Calculated properties

Pd3Pt (I4/mmm) by DFT (r2SCAN) → net moment 0.45 μB per atom
tetragonal Cs<sub>2</sub>GeI<sub>2</sub>Br<sub>4</sub> (I4/mmm, #139) by HSEsol → net moment 0.00 μB per atom
scheelite-type potassium perrhenate, gap: HSE06, wavelength: 589, thickness: 500 by r2SCAN with independent particles and HSE06's gap, at 589 nm → refractive index at 589 nm, if that lies below the direct gap 1.87, birefringence at 589 nm, if that lies below the direct gap 0.004
monoclinic CsPb<sub>2</sub>GaO<sub>6</sub> (C2/m, #12) by r2SCAN+rVV10 → energy of formation -1.40 eV per atom
BaRe2C2 (I4/mmm) by DFT (r2SCAN) → density 9.91 g/cm³, cohesive energy 6.23 eV/atom, states at Fermi level 0.82 per eV per atom
LaHfSbO6 (P312) by DFT (PBE) → density 6.68 g/cm³, energy above competing phases 28 meV/atom, cohesive energy 6.25 eV/atom
cubic Pt<sub>3</sub>In<sub>7</sub> (Im-3m, #229) by DFT (r2SCAN) → volume 21.5 Å³ per atom [observed: volume = 20.95 Å³/atom (293 K, diffraction)]
orthorhombic Li<sub>2</sub>CoH<sub>5</sub> (Cmcm, #63) by DFT (PBE) → energy of formation -0.25 eV per atom